{"formula": "Au2InSn", "sg": "R3m", "xc": "r²SCAN", "ρλ product along [001] [10⁻¹⁶ Ω m²]": 11.37}
{"formula": "Sr2HfTe4", "sg": "Pbam", "xc": "PBEsol", "cell volume per atom [Å^3/atom]": 33.6}
{"formula": "scheelite lutetium orthovanadate", "case": "(110) biaxial strain, ε = -1.2%", "measured": "unstrained LuVO4 (I41/a): highest zone-centre phonon 830 cm⁻¹ (Raman)", "xc": "r²SCAN", "remark": "without LO-TO splitting", "maximum zone-center phonon frequency (no LO-TO splitting) [cm⁻¹]": 853}
{"formula": "TaNbAs4", "sg": "Cm", "case": "+3% uniaxial strain along [001]", "xc": "MACE-MPA-0 (machine-learned potential)", "lowest ω_opt(Γ) (< 0 if imaginary) [cm⁻¹]": 113.7}
{"formula": "Y2NBi", "sg": "P4/nmm", "case": "(110) biaxial strain, ε = -1%", "xc": "HSE06", "remark": "without LO-TO splitting", "maximum zone-center phonon frequency (no LO-TO splitting) [cm⁻¹]": 516}
{"formula": "rock-salt barium monoxide", "sg": "Fm-3m", "measured": "a = 5.534 Å (cubic), density 5.992 g/cm³ (rock salt, 298 K, X-ray density)", "xc": "r²SCAN", "unit cell dimension a [Å]": 5.542, "ρ [g/cm³]": 5.981, "average nearest-neighbour interatomic distance [Å]": 2.771, "mean interatomic distance between barium and its 6 nearest neighbouring atoms [Å]": 2.771}
{"formula": "CaPtP", "sg": "I41md", "xc": "TM", "density of electronic states g(E) within roughly 0.2 eV on either side of the Fermi level [states/eV per atom]": 0.318}
{"formula": "ZrNbN2", "sg": "P4/mmm", "xc": "HSE06", "density of electronic states g(E) within roughly 0.2 eV on either side of the Fermi level [states/eV per atom]": 0.367, "average Fermi velocity [10⁵ m/s]": 9.674}
{"formula": "SrCaSSe", "sg": "R3m", "xc": "HSE06", "calculated band gap [eV]": 3.13}
{"formula": "HfGe2 (hafnium digermanide)", "sg": "Fddd", "case": "at the lattice parameters of TiGe2", "measured": "unstrained HfGe2 (Cmcm): band gap 0 eV (a metal, no gap)", "xc": "r2SCAN+SOC", "calculated band gap [eV]": 0.00}
{"formula": "LaAgTe", "sg": "P4/nmm", "xc": "PET-MAD-S 1.6 (machine-learned potential)", "cell volume per atom [Å^3/atom]": 30.1}
{"formula": "ZrNbMoCu", "sg": "F-43m", "xc": "HSE06", "c44 [GPa]": 44.13, "VRH Poisson's ratio": 0.383, "longitudinal acoustic velocity (polycrystalline average) [km s⁻¹]": 5.172, "transverse acoustic velocity v_T in polycrystalline form [km s⁻¹]": 2.252, "Debye temperature Θ_D from the average sound velocity [K]": 295.2}
{"formula": "MgCdHg2Te4", "sg": "Cm", "xc": "MACE-MPA-0 (machine-learned potential)", "bulk modulus B [GPa]": 35}
{"formula": "Mg4RhAu", "sg": "P4/mmm", "xc": "HSE06", "E_form [eV atom⁻¹]": -0.48}
{"formula": "B1 aluminum nitride", "case": "(110) biaxial strain, ε = -3%", "measured": "unstrained AlN (wurtzite, P63mc): band gap 6.2 eV (300 K, direct)", "xc": "PBEsol+D3", "calculated band gap [eV]": 3.88}
{"formula": "Ti2Pb", "sg": "Cmcm", "xc": "HSE06", "remark": "doubtful: it relaxed to a cell whose proportions differ from the given one's by over 8%", "density of electronic states g(E) within roughly 0.2 eV on either side of the Fermi level [states/eV per atom]": 0.743}
{"formula": "W2Mo2SSe7", "sg": "P3m1", "xc": "rVV10", "lowest ω_opt(Γ) (< 0 if imaginary) [cm⁻¹]": 14.50}
{"formula": "MgCd3S2Se2", "sg": "R3m", "case": "(0001) biaxial strain, ε = -1%", "xc": "PBEsol", "E(ε) − E(0) [meV atom⁻¹]": 1.678, "mean in-plane stress (negative in compression) [GPa]": -1.330}
{"formula": "NbS", "sg": "P-6m2", "xc": "HSE06", "density of electronic states g(E) within roughly 0.4 eV on either side of the Fermi level [states/eV per atom]": 0.515}
{"formula": "Sc2GaN3", "sg": "P2/m", "xc": "HSE06", "calculated minimum vertical band gap [eV]": 1.709}
{"formula": "WRu", "sg": "P4/nmm", "xc": "r²SCAN", "cell volume per atom [Å^3/atom]": 14.8}
{"formula": "ordered In0.5Ga0.5Se", "sg": "P3m1", "case": "sheared by +4.5% between the [11-20] and [0001] axes", "xc": "HSE06+D3", "calculated minimum vertical band gap [eV]": 1.335, "E(ε) − E(0) [meV atom⁻¹]": 0.883, "shearing stress [GPa]": 0.212}
{"formula": "ZrTa2NbSi2", "sg": "Cm", "xc": "r²SCAN", "average Nb-site bond length (15 nearest neighbors) [Å]": 3.064}
{"formula": "TiCoAg", "sg": "I4mm", "xc": "r²SCAN", "cell volume per atom [Å^3/atom]": 14.4}
{"formula": "InGa4P2As3", "sg": "R3m", "xc": "GFN1-xTB (tight binding)", "lowest ω_opt(Γ) (< 0 if imaginary) [cm⁻¹]": 31.96}
{"formula": "Zr2Pt2GaSb", "sg": "I-42d", "case": "uniaxially strained by +1.6% along [110]", "xc": "r²SCAN", "remark": "doubtful", "relative permittivity ε_r (electronic contribution, averaged over directions)": 16.24, "directionally averaged long-wavelength refractive index": 4.030}
{"formula": "ZnIn2HfO6", "sg": "R3", "xc": "PBEsol", "cell volume per atom [Å^3/atom]": 12.1}
{"formula": "La3ScO6", "sg": "R-3", "xc": "PBEsol", "cell volume per atom [Å^3/atom]": 16.2}
{"formula": "CaSc2ZrO6", "sg": "R3", "case": "at a pressure of 2.5 GPa", "xc": "rigid-ion Morse (force field)", "cell volume per atom [Å^3/atom]": 12.5}
{"formula": "BaPtSn3", "sg": "I4mm", "xc": "PET-OMat-S (machine-learned potential)", "E_form [eV atom⁻¹]": -0.68}
{"formula": "LiBa2CuAs2", "sg": "P-6m2", "xc": "LDA", "remark": "doubtful: it includes the strain energy of another functional's geometry", "E_form [eV atom⁻¹]": -0.86}
{"formula": "Cd3PbTe4", "sg": "Pmm2", "xc": "LDA", "hole effective mass m_h* harmonically averaged over directions [m_0]": 0.685}